crystal  space group  theory  remark  result  measured
CaGdTiTaO<sub>7</sub>  No. 74  DFT (r2SCAN)  -  maximum local moment m<sub>max</sub> 6.82 μB; energy gain of the FM state over the most stable alternative spin configuration -2 meV per magnetic atom  -
LiMnScTi<sub>3</sub>O<sub>8</sub>  No. 160  DFT (r2SCAN)  -  maximum local moment m<sub>max</sub> 3.98 μB; saturation magnetic polarisation J<sub>s</sub> 0.00 T  -
MoO  No. 131  r2SCAN+U  -  maximum local moment m<sub>max</sub> 2.01 μB; saturation magnetic polarisation J<sub>s</sub> 0.00 T; energy gain of the FM state over the most stable alternative spin configuration -394.7 meV per magnetic atom  -
La<sub>4</sub>Rh<sub>6</sub>O<sub>19</sub>  No. 197  DFT (r2SCAN)  the magnetic order is undecided  maximum local moment m<sub>max</sub> 0.65 μB; saturation magnetic polarisation J<sub>s</sub> 0.26 T; magnitude of the spin polarization at the Fermi level 85 %; energy gain of the FM state over the most stable alternative spin configuration 0.0 meV per magnetic atom  -
CuNi<sub>4</sub>O<sub>5</sub>  No. 2  r2SCAN+U  -  maximum local moment m<sub>max</sub> 1.65 μB; saturation magnetic polarisation J<sub>s</sub> 0.00 T; energy gain of the FM state over the most stable alternative spin configuration -94.6 meV per magnetic atom  -
V<sub>6</sub>GaSi  No. 200  DFT (r2SCAN)  -  maximum local moment m<sub>max</sub> 0.27 μB; saturation magnetic polarisation J<sub>s</sub> 0.26 T; magnitude of the spin polarization at the Fermi level 41 %  -
Mn2ZnAl6Sb6Te3  R3  r2SCANh  -  maximum local moment m<sub>max</sub> 4.45 μB; saturation magnetic polarisation J<sub>s</sub> 0.00 T; energy gain of the FM state over the most stable alternative spin configuration -30 meV per magnetic atom  -
CmTiO<sub>3</sub>  No. 62  DFT (r2SCAN)  -  maximum local moment m<sub>max</sub> 6.31 μB; saturation magnetic polarisation J<sub>s</sub> 1.16 T; magnitude of the spin polarization at the Fermi level 100 %  -
IrV7O16  Cmmm  r2SCAN+U  -  maximum local moment m<sub>max</sub> 0.88 μB; saturation magnetic polarisation J<sub>s</sub> 0.38 T; magnitude of the spin polarization at the Fermi level 25 %; energy gain of the FM state over the most stable alternative spin configuration 9 meV per magnetic atom  -
BaCoN  No. 62  DFT (r2SCAN)  -  maximum local moment m<sub>max</sub> 1.45 μB; saturation magnetic polarisation J<sub>s</sub> 0.00 T  -
VB<sub>2</sub>O<sub>4</sub>  No. 15  r2SCAN+U  -  maximum local moment m<sub>max</sub> 2.18 μB; saturation magnetic polarisation J<sub>s</sub> 0.00 T; energy gain of the FM state over the most stable alternative spin configuration -231 meV per magnetic atom  -
Mn<sub>3</sub>Al<sub>2</sub>Si<sub>4</sub>  No. 5  DFT (r2SCAN)  the magnetic order is undecided  maximum local moment m<sub>max</sub> 1.23 μB; saturation magnetic polarisation J<sub>s</sub> 0.10 T; magnitude of the spin polarization at the Fermi level 63 %  -
Sr8Ni7H24  I4/mmm  DFT (r2SCAN)  the magnetic order is undecided  maximum local moment m<sub>max</sub> 0.30 μB; saturation magnetic polarisation J<sub>s</sub> 0.02 T; magnitude of the spin polarization at the Fermi level 11 %  -
Li<sub>5</sub>Mn<sub>3</sub>As<sub>4</sub>  No. 215  DFT (r2SCAN)  -  maximum local moment m<sub>max</sub> 4.10 μB; saturation magnetic polarisation J<sub>s</sub> 0.00 T; magnitude of the spin polarization at the Fermi level 0.00 %; energy gain of the FM state over the most stable alternative spin configuration -10 meV per magnetic atom  -
CaGdTiNbO<sub>7</sub>  No. 74  DFT (r2SCAN)  -  maximum local moment m<sub>max</sub> 6.83 μB; saturation magnetic polarisation J<sub>s</sub> 0.00 T; energy gain of the FM state over the most stable alternative spin configuration -1 meV per magnetic atom  -
FeCrF6  R-3  r2SCAN+U  -  maximum local moment m<sub>max</sub> 4.10 μB; saturation magnetic polarisation J<sub>s</sub> 0.24 T; energy gain of the FM state over the most stable alternative spin configuration -34 meV per magnetic atom  -
Ca<sub>9</sub>Pd  No. 164  DFT (r2SCAN)  -  maximum local moment m<sub>max</sub> 0.03 μB; saturation magnetic polarisation J<sub>s</sub> 0.02 T; magnitude of the spin polarization at the Fermi level 14 %  -
Ti3InN  Pm-3m  r2SCAN+rVV10  -  maximum local moment m<sub>max</sub> 0.37 μB; saturation magnetic polarisation J<sub>s</sub> 0.00 T; magnitude of the spin polarization at the Fermi level 0.00 %; energy gain of the FM state over the most stable alternative spin configuration -14 meV per magnetic atom  -
Mn4B6O13  I-43m  r2SCAN+U  -  maximum local moment m<sub>max</sub> 4.07 μB; saturation magnetic polarisation J<sub>s</sub> 0.00 T; energy gain of the FM state over the most stable alternative spin configuration -44 meV per magnetic atom  -
LuCuO<sub>3</sub>  No. 62  r2SCAN+U+rVV10  -  maximum local moment m<sub>max</sub> 0.86 μB; saturation magnetic polarisation J<sub>s</sub> 0.00 T  -
Zn3Ni13O16  Pm-3n  r2SCAN+U  -  maximum local moment m<sub>max</sub> 1.67 μB; saturation magnetic polarisation J<sub>s</sub> 0.00 T; energy gain of the FM state over the most stable alternative spin configuration -93 meV per magnetic atom  -
BaLa<sub>2</sub>MnS<sub>5</sub>  No. 140  DFT (r2SCAN)  -  maximum local moment m<sub>max</sub> 3.99 μB; saturation magnetic polarisation J<sub>s</sub> 0.00 T; energy gain of the FM state over the most stable alternative spin configuration -25 meV per magnetic atom  ordered moment = 4.21 μB (for Mn, 7 K, powder neutron diffraction)
Y<sub>3</sub>Cu<sub>3</sub>O<sub>8</sub>  No. 4  r2SCAN+U  -  maximum local moment m<sub>max</sub> 0.62 μB; saturation magnetic polarisation J<sub>s</sub> 0.00 T; energy gain of the FM state over the most stable alternative spin configuration -47 meV per magnetic atom  -
TaWC<sub>2</sub>  No. 44  DFT (r2SCAN)  -  maximum local moment m<sub>max</sub> 0.05 μB; saturation magnetic polarisation J<sub>s</sub> 0.07 T; magnitude of the spin polarization at the Fermi level 11 %  -
R-MnO<sub>2</sub>  -  r2SCAN+U  -  maximum local moment m<sub>max</sub> 2.59 μB; saturation magnetic polarisation J<sub>s</sub> 0.00 T; energy gain of the FM state over the most stable alternative spin configuration -25 meV per magnetic atom  MnO2 (rutile, P42/mnm): ordered moment = 2.34 μB (for Mn, neutron scattering)
CoZn<sub>3</sub>  No. 194  DFT (r2SCAN)  -  maximum local moment m<sub>max</sub> 1.50 μB; saturation magnetic polarisation J<sub>s</sub> 0.00 T; magnitude of the spin polarization at the Fermi level 0.00 %; energy gain of the FM state over the most stable alternative spin configuration -67 meV per magnetic atom  -
2H-BaMnO<sub>3</sub>  No. 194  r2SCAN+U  -  maximum local moment m<sub>max</sub> 2.54 μB; saturation magnetic polarisation J<sub>s</sub> 0.00 T; energy gain of the FM state over the most stable alternative spin configuration -106 meV per magnetic atom  ordered moment = 1.31 μB (for Mn, 1.7 K, neutron powder diffraction)
CsFe<sub>4</sub>Te<sub>4</sub>  No. 47  DFT (r2SCAN)  -  maximum local moment m<sub>max</sub> 3.16 μB; saturation magnetic polarisation J<sub>s</sub> 0.00 T; energy gain of the FM state over the most stable alternative spin configuration -140 meV per magnetic atom  -
AlCrP2O2N4  Cm  DFT (r2SCAN)  -  maximum local moment m<sub>max</sub> 2.37 μB; saturation magnetic polarisation J<sub>s</sub> 0.00 T; energy gain of the FM state over the most stable alternative spin configuration -116 meV per magnetic atom  -
CrCoB8  P2/m  DFT (r2SCAN)  -  maximum local moment m<sub>max</sub> 0.73 μB; saturation magnetic polarisation J<sub>s</sub> 0.00 T; magnitude of the spin polarization at the Fermi level 0.00 %; energy gain of the FM state over the most stable alternative spin configuration -21 meV per magnetic atom  -
K3Ni2SbO6  P63/mcm  r2SCAN+U  -  maximum local moment m<sub>max</sub> 1.71 μB; saturation magnetic polarisation J<sub>s</sub> 0.00 T; energy gain of the FM state over the most stable alternative spin configuration -1 meV per magnetic atom  -
Bi<sub>3</sub>Co<sub>2</sub>NbO<sub>9</sub>  No. 7  r2SCAN+U  -  maximum local moment m<sub>max</sub> 2.60 μB; saturation magnetic polarisation J<sub>s</sub> 0.00 T; energy gain of the FM state over the most stable alternative spin configuration -25.5 meV per magnetic atom  -